{"compound": "WZ GaAs", "experiment": "a = 3.989, c = 6.564 Å (powder)", "method": "DFT-PBEsol", "⟨dNN⟩ [Å]": 2.448, "unit-cell edge length a [Å]": 3.990, "lattice constant c [Å]": 6.573, "average nearest-neighbor distance at the 4-coordinate Ga site [Å]": 2.451}
{"compound": "ordered Zn0.75Cd0.25Br2", "system": "atomically thin sheet", "method": "DFT-r2SCAN", "⟨dNN⟩ [Å]": 2.646, "thickness d from the bottommost to the topmost atom [Å]": 3.012, "unit-cell edge length a [Å]": 7.648, "average nearest-neighbor distance at the 6-coordinate Cd site [Å]": 2.754}
{"compound": "ordered Hf0.5Ti0.5Si2", "space_group": "Amm2, No. 38", "system": "+2% uniaxial strain along [100], other dimensions held", "method": "DFT-PBEsol", "⟨dNN⟩ [Å]": 2.545, "shortest Hf nearest-neighbour distance [Å]": 2.676, "first-shell Hf bond distance (max.) [Å]": 2.954}
{"compound": "GeSe", "system": "atomically thin sheet, +3% uniaxial strain along a shortest lattice vector, other dimensions held", "method": "DFT-PBEsol", "⟨dNN⟩ [Å]": 2.497, "thickness d from the bottommost to the topmost atom [Å]": 2.625, "shortest Se nearest-neighbour distance [Å]": 2.497, "first-shell Se bond distance (max.) [Å]": 2.698}
{"compound": "Zn2SiO4-II", "system": "+2.25% shear strain between [110] and [001]", "method": "DFT-PBE", "⟨dNN⟩ [Å]": 1.749, "shortest Zn nearest-neighbour distance [Å]": 1.984, "first-shell Zn bond distance (max.) [Å]": 2.007}
{"compound": "Rh5Ga2As", "space_group": "Pbam, No. 55", "system": "+1.5% biaxial strain in the (100) plane, other dimensions held", "method": "DFT-PBEsol", "⟨dNN⟩ [Å]": 2.477, "shortest Ga nearest-neighbour distance [Å]": 2.483, "first-shell Ga bond distance (max.) [Å]": 2.978}
{"compound": "Al2SeS", "system": "sheet", "method": "DFT-PBEsol", "remark": "doubtful", "⟨dNN⟩ [Å]": 2.380}
{"compound": "Ga3N2Sb", "space_group": "P3m1, No. 156", "system": "on the lattice of Ga3N2As", "method": "DFT-PBEsol", "⟨dNN⟩ [Å]": 2.103, "average nearest-neighbor distance at the 4-coordinate Sb site [Å]": 2.622}
{"compound": "TaNbCo4", "space_group": "F-43m", "system": "+2% uniaxial strain along [001], other dimensions held", "method": "DFT-PBEsol", "⟨dNN⟩ [Å]": 2.487, "shortest Nb nearest-neighbour distance [Å]": 2.763, "first-shell Nb bond distance (max.) [Å]": 2.900}
{"compound": "PbTiO3", "space_group": "Amm2, No. 38", "system": "on the lattice of PbZrO3", "method": "DFT-PBE", "⟨dNN⟩ [Å]": 1.975, "average nearest-neighbor distance at the 6-coordinate Ti site [Å]": 2.131}
{"compound": "Bi2P2Te3", "space_group": "R-3m, No. 166", "system": "on the lattice of Bi2P2Se3", "method": "DFT-PBEsol", "⟨dNN⟩ [Å]": 2.851, "average Te-site bond length (first coordination sphere) [Å]": 2.706}
{"compound": "ordered WS1.5Se0.5", "space_group": "P3m1, No. 156", "system": "on the lattice of Ge2S3Se", "method": "rev-vdW-DF2", "⟨dNN⟩ [Å]": 2.483, "average nearest-neighbor distance at the 6-coordinate W site [Å]": 2.494}
{"compound": "BaCdSbF", "space_group": "P4/nmm, No. 129", "system": "on the lattice of BaCdAsF", "method": "DFT (LDA)", "⟨dNN⟩ [Å]": 2.690, "average nearest-neighbor distance at the 4-coordinate Sb site [Å]": 2.826}
{"compound": "MnP-type NiSi", "space_group": "Pnma", "system": "+4.5% shear strain between [100] and [001]", "method": "DFT-PBE", "⟨dNN⟩ [Å]": 2.283, "shortest Ni nearest-neighbour distance [Å]": 2.251, "first-shell Ni bond distance (max.) [Å]": 2.719}
{"compound": "BaSrTi2O6", "space_group": "Amm2", "system": "+3.6% shear strain between [010] and [001]", "method": "DFT-PBE", "⟨dNN⟩ [Å]": 2.062, "shortest Sr nearest-neighbour distance [Å]": 2.668, "first-shell Sr bond distance (max.) [Å]": 3.063}
{"compound": "ordered In0.5Al0.5HfO3", "space_group": "P4/mmm, No. 123", "system": "on the lattice of LiAlHf2O6", "method": "DFT-r2SCAN", "⟨dNN⟩ [Å]": 2.136, "average nearest-neighbor distance at the 20-coordinate In site [Å]": 3.236}